HfNbCN (space group R3m) (-1% uniaxial strain along [0001]) was studied in r2SCAN, where its calculated band gap equals 0.00 eV. GeBiSbTe4 (space group R-3m, rhombohedral) (+2% [1-100] uniaxial strain, lateral dimensions fixed) was studied in HSE03, where its calculated band gap equals 0.59 eV. When unstrained GeBiSbTe4 (trigonal, R-3m) is measured, the band gap is 0.2 eV. Ta5Ni (space group Cmmm) (at 7.5 GPa) was studied in PBEsol, where its calculated band gap equals 0.00 eV. Within PBEsol, Pb3HfNb2O9 (space group Cmmm, orthorhombic) ((001)-plane biaxial strain: -2%) is found to have a calculated band gap of 0.00 eV. Within PBE, BiScO3 (space group P4mm, tetragonal) (under 16 GPa pressure) is found to have a calculated band gap of 1.33 eV. Within PBE+D3(BJ), HfMoS4 (space group P-6m2) (-1% biaxial strain in the (0001) plane) is found to have a calculated band gap of 0.00 eV. Within PBEsol, WNbMo2 (space group C2/m, monoclinic) is found to have a calculated band gap of 0.00 eV. LaOBiS2 (space group P4/nmm) was studied in HSE06@PBE, where its calculated band gap equals 1.27 eV. In the lab, it shows a band gap of 1.1 eV (layered BiS2-type, ceramic, 300 K, ultraviolet photoemission). Within vdW-DF, HfSn3S8 (space group P2/m, monoclinic) (remark: doubtful: the gap is so narrow that the bands may be crossed or inverted) is found to have a calculated band gap of 0.12 eV. ordered Ta0.2Nb0.8N (space group Cm, monoclinic) (-3% [001] uniaxial strain, lateral dimensions fixed) was studied in r2SCAN, where its calculated band gap equals 0.00 eV. Within HSE06@PBE, Ge5Si3 (space group Cm) is found to have a calculated band gap of 0.77 eV. Within optB88-vdW, SiCO4 (space group Cmmm, orthorhombic) is found to have a calculated band gap of 2.05 eV. Within PBEsol, ordered SnS0.75Se0.25 (space group R-3m, rhombohedral) (cell parameters taken from Ge4S3Se) is found to have a calculated band gap of 0.00 eV. In the lab, SnS0.75Se0.25 (alloy, orthorhombic, Pnma) shows a smallest direct gap of 1.2 eV (film, UV-Vis transmission). Within LDA, ordered PbS0.5Se0.5 (space group P4/nmm, tetragonal) is found to have a calculated band gap of 0.26 eV. When PbS0.5Se0.5 (alloy, Fm-3m) is measured, the band gap is 0.33 eV (300 K). InAl2As3 (space group P3m1, trigonal) (+0.8% strain applied along the [0001] axis) was studied in PBEsol, where its calculated band gap equals 0.72 eV. Within PBE, Ba2RuTaO6 (space group P4/mmm, tetragonal) ((001)-plane biaxial strain: +1%) is found to have a calculated band gap of 0.00 eV. ordered Ga0.5In0.5As0.5Sb0.5 (space group R3m, rhombohedral) (under 1 GPa pressure) was studied in RPBE, where its calculated band gap equals 0.00 eV. BiSb3S6 (space group R3m, rhombohedral) was studied in LAK, where its calculated band gap equals 0.70 eV. Within r2SCAN, NiHI (space group P6_3/mmc, hexagonal) (+1.5% strain applied along the [0001] axis) is found to have a calculated band gap of 0.00 eV. h-BN (space group P63/mmc) (+3% uniaxial strain along [11-20]) was studied in GW (G0W0@PBEsol), where its calculated band gap equals 4.96 eV. Experimentally, unstrained BN (hexagonal, P63/mmc) has a band gap of 6.4 eV (approximate). Within PBEsol, Ta3Nb4VN8 (space group Cm, monoclinic) ((001)-plane biaxial strain: -1.2%) is found to have a calculated band gap of 0.00 eV. CaPbTi2O6 (space group P4/mmm, tetragonal) was studied in PBE, where its calculated band gap equals 1.88 eV. ordered In0.5Ga0.5P0.5As0.5 (space group R3m, rhombohedral) ((0001)-plane biaxial strain: +2%) was studied in HSE06@PBE (remark: doubtful: a single step from semilocal orbitals may not be sound here), where its calculated band gap equals 0.19 eV. Within PBEsol, Sb2PCl (space group P3m1) (at 6 GPa) is found to have a calculated band gap of 0.00 eV.